Simulation summary

formula; space group; case; theory; remark; result; expt.
pyrite palladium diselenide; -; -; DFT (LDA); -; density of states within about 0.4 eV of the Fermi energy 0.556 states/eV per atom; -
Ag2CuAl2; -; slab model of the (001) surface, thickness ≈ 9 Å, indexed as {110} in the underlying tetragonal cell; DFT (r2SCAN); -; work function φ 4.20 eV; -
NaCl-type barium selenide (0 0 1) surface; -; 13.3 Å thin film; DFT (r2SCAN); -; surface energy γ 0.34 J/m^2; -
MgAg3; I4/mmm; (100) surface, 6.1 Å film; revPBE+D3(BJ); -; density of states within about 0.2 eV of the Fermi energy 0.320 states/eV per atom; -
TiPI; P3m1, no. 156; -; PBE+D3(BJ); -; V/N 22.9 Å^3/atom; -
hexagonal lanthanum oxide; P-3m1, no. 164; -; HSE06@PBE; -; calculated band gap 5.78 eV; band gap 5.5 eV (optical edge)
GaBP2; P3m1, no. 156; -; RPBE; doubtful: it includes the strain energy of another functional's geometry; ΔEf -0.10 eV/atom; -
Mo2WO9; P-3m1, no. 164; -; PET-OMAD-S (machine-learned potential); doubtful: the cell and its end members may not have kept one structure; E_mix (ref. WO3 and MoO3, both Pm-3m) 1.155 meV/atom; -
gallium antimonide; R3m, no. 160; Zn_Ga, (111)-oriented, in-plane biaxial strain of -1.5%, 1 of 16 sites doped; DFT (PBE); doubtful; energy of substitution 0.22 eV; -
Hf2TiC3 (0 1 0) surface; Immm, no. 71; 6.8 Å thin film; WC; doubtful: it includes the strain energy of another functional's geometry; surface energy γ 1.97 J/m^2; -
2H-aluminum phosphide (10-10) surface; -; 10.0 Å thin film; DFT (r2SCAN); -; electron affinity (EA) 3.82 eV; -
rock-salt lead telluride; Fm-3m, no. 225; -; DFT (LDA); -; V/N 32.1 Å^3/atom; volume 33.61 Å³/atom (298 K, diffraction)
InAlSe2; Cm, no. 8; -; r2SCANh; -; "calculated widest DOS gap near the Fermi level EF 1.991 eV; calculated occupied-unoccupied gap 1.991 eV"; -
Ga3AlPAs3 (0 1 0) surface; Cm, no. 8; 4.0 Å thin film; DFT (PBEsol); -; calculated minimum direct band gap 1.828 eV; -
Th2N2BrCl; P21/m, no. 11; S_Br, 1 out of 4; DFT (r2SCAN); -; "lattice parameter a 7.274 Å; lattice parameter b 4.086 Å; c 8.176 Å; average bond length at the dopant site (18 nearest neighbors) 3.514 Å; per-atom volume change ΔV/V0 -1.597 %"; -
InGaP2; Pmc21, no. 26; -; DFT (PBE); -; ΔEf -0.30 eV/atom; -
orthorhombic tin selenide; Pnma, no. 62; Al_Sn, x_Al = 12.5%; rev-vdW-DF2; -; "total spin moment per cell 1 μ_B; highest spin magnetic moment among all atomic sites 0.142 μ_B"; -
ScGaAlN3; P3m1, no. 156; V_Al^0 (site 2 of 2), 36-atom simulation cell, with respect to the elemental phases; PW91; doubtful: it includes the strain energy of another functional's geometry; formation energy E_f 7.79 eV; -
Ca2Pb3Sn2Sb; P-4m2, no. 115; -; DFT (PBE); -; V/N 29.2 Å^3/atom; -
ε-dititanium nitride (1 0 0) surface; -; 12.3 Å thin film; DFT (PBE); -; work function φ 2.96 eV; -
hafnium titanate; P-421m, no. 113; -; DFT (PBEsol); -; ΔEf -3.37 eV/atom; HfTiO4 (orthorhombic alpha-PbO2 type, disordered, Pbcn): formation enthalpy -2034 kJ/mol (powder, 298 K, oxide-melt solution calorimetry with tabulated oxide enthalpies)
Ru3Ga (0001) surface; P63/mmc, no. 194; 6.5 Å thin film; DFT (PBE); -; calculated band gap 0.00 eV; -
zinc-blende indium nitride (1 1 0) surface; -; 10.6 Å thin film; DFT (r2SCAN); -; ionization potential 5.33 eV; -
Ti2N2O; Cmc21; -; DFT (LDA); -; CBM effective mass 0.90 mₑ; -